Computed values

SevenNet-l3i5 (machine-learned potential) gives Nb2Ti3Mn in R-3m (remark: doubtful: it relaxed to a cell whose proportions differ from the given one's by over 8%) an incompressibility of 142 GPa.
PBEsol gives CaFeOSe in P21 an incompressibility of 66 GPa.
PBEsol gives WC-type molybdenum mononitride an incompressibility of 379 GPa. Experimentally, MoN (P63mc) has a bulk modulus of 360 GPa (polycrystal, ultrasonic velocities).
PBEsol gives AgTaCl6 in R-3 an incompressibility of 17 GPa.
PET-OMAD-S (machine-learned potential) gives SrCuZnGa2 in I-4m2 an incompressibility of 60 GPa.
PBEsol gives MgHf2O5 in Cmcm an incompressibility of 156 GPa.
HSE06 gives TiAgCu4 in F-43m an incompressibility of 133 GPa.
PET-OMat-S (machine-learned potential) gives MgZn5Te6 in P3m1 an incompressibility of 40 GPa.
PBEsol gives TaW2ReP4 in C2 an incompressibility of 250 GPa.
PBEsol gives Ga4Al2Sb3P3 in P3m1 an incompressibility of 63 GPa.
MACE-MPA-0 (machine-learned potential) gives Cr3VCN in Imm2 an incompressibility of 191 GPa.
MACE-MPA-0 (machine-learned potential) gives ZrPtGa in P63/mmc an incompressibility of 141 GPa.